Simulation summary

| crystal | symmetry | system | experiment | functional | remark | result |
|---|---|---|---|---|---|---|
| Rb2CdGeSe4 | I-4 | +3% shear strain between [100] and [001] | - | DFT-HSE06 | - | theoretical band gap 2.50 eV |
| CH7N7O4 | Pc | - | - | rVV10 | doubtful | electron effective mass m* 5.92 m₀ |
| C$_{9}$H$_{8}$ClNO$_{3}$ | P$\bar{1}$ | P = 6 GPa | - | r²SCAN+D3(BJ) | doubtful: the cell isn't fully relaxed | electron effective mass m* 2.09 m₀ |
| RbK4CuAs2 | R-3m | on the lattice of RbK4CuSb2 | - | PET-MAD-S 1.6 (machine-learned potential) | - | bulk modulus B$_{0}$ 10 GPa |
| CuS$_{2}$F | C222$_{1}$ | - | - | DFT-PBEsol | - | calculated density 3.995 g/cm3; mean nearest-neighbor separation 1.971 angstrom; cell length b 7.374 angstrom; mean first-shell distance ⟨R⟩ for the S site 1.942 angstrom |
| MnFe4Al3 | P4/mmm | +2% uniaxial strain along [001] | - | PBEsol+SOC | - | theoretical band gap 0.00 eV |
| CaSiSeO$_{6}$ | P312 | - | - | DFT-r2SCAN | - | atomic volume 11.0 Å³/atom |
| Ga$_{3}$N$_{2}$Sb | R3 | - | - | DFT-PBEsol | - | D(E) averaged from about 0.4 eV below to about 0.4 eV above E$_{F}$ 0.091 states/eV per atom |
| NbPd$_{2}$ | Immm | - | - | DFT-PBEsol | - | D(E) averaged from about 0.2 eV below to about 0.2 eV above E$_{F}$ 0.612 states/eV per atom; average Fermi velocity 5.558 10⁵ m/s; polycrystalline shear modulus in the Voigt-Reuss-Hill approximation 88.36 GPa; Hill-averaged Young's modulus 234.1 GPa; Voigt-Reuss-Hill Poisson ratio ν$_{VRH}$ 0.325; v$_{L}$ (polycrystal) 5.535 km/s |
| Ge$_{2}$SiN$_{4}$ | Fd$\bar{3}$m | - | - | DFT-PBEsol | without LO-TO splitting | highest phonon wavenumber at q = 0 (without LO–TO splitting) 856 cm^-1 |
| Sc$_{3}$RhCu$_{2}$Ge$_{3}$ | Amm2 | - | - | AM05 | - | D(E) averaged from about 0.2 eV below to about 0.2 eV above E$_{F}$ 0.550 states/eV per atom |
| Li$_{3}$VSe$_{4}$ | Imm2 | - | - | DFT-PBEsol | - | D(E) averaged from about 0.4 eV below to about 0.4 eV above E$_{F}$ 0.193 states/eV per atom; electron spin polarization in an energy window around E$_{F}$ -15.54 %; maximum atom-resolved spin moment 0.581 Bohr magnetons |
| Sn$_{4}$CGe$_{3}$ | P3m1 | +1.8% shear, axes [0001] and [1$\bar{1}$00] | - | HISS | - | theoretical band gap 0.00 eV |
| Nd$_{2}$Rh$_{2}$Al | Immm | P = 5 GPa | - | PBEsol+DMFT | 4f levels left out | theoretical band gap 0.00 eV |
| TiMoReSe$_{6}$ | P3m1 | - | - | r²SCAN+rVV10 | - | formation enthalpy -0.69 eV per atom |
| Mn$_{2}$TiS$_{4}$ | Cm | ε$_{biax}$ = -1.6% in the (001) plane | - | DFT-PBEsol | - | atomic volume 13.8 Å³/atom |
| Ni$_{2}$SSe$_{2}$ | R$\bar{3}$m | P = 6 GPa | - | HSEsol | - | D(E) averaged from about 0.2 eV below to about 0.2 eV above E$_{F}$ 0.432 states/eV per atom |
| Pd$_{2}$ScTe$_{3}$ | P$\bar{3}$m1 | - | - | DFT-PBEsol | - | formation enthalpy -0.54 eV per atom |
| alpha2-Ti$_{3}$Al | - | ε$_{biax}$ = -0.5% in the (11$\bar{2}$0) plane | unstrained Ti3Al (P63/mmc): volume 16.72 Å³/atom (300 K, diffraction) | N12 | - | atomic volume 16.2 Å³/atom |
| Rb$_{3}$CrO$_{8}$ | I$\bar{4}$2m | - | - | DFT-PBEsol | - | net spin moment 0.08 Bohr magnetons per atom |
| C$_{17}$H$_{22}$B$_{10}$ | P$\bar{1}$ | P = 1 GPa | - | DD-RSH-CAM | - | theoretical band gap 3.54 eV |
| NaRuO$_{3}$ | R$\bar{3}$m | - | - | MACE-MPA-0 (machine-learned potential) | without LO-TO splitting | highest phonon wavenumber at q = 0 (without LO–TO splitting) 563 cm^-1 |
| MgLa$_{2}$FeSe$_{6}$ | R$\bar{3}$ | - | - | DFT-r2SCAN | - | net spin moment 0.41 Bohr magnetons per atom |
| ordered YSc$_{0.5}$In$_{0.5}$N$_{2}$ | C2/m | - | - | PET-OMat-S+D3(BJ) (machine-learned potential) | - | formation enthalpy -1.44 eV per atom |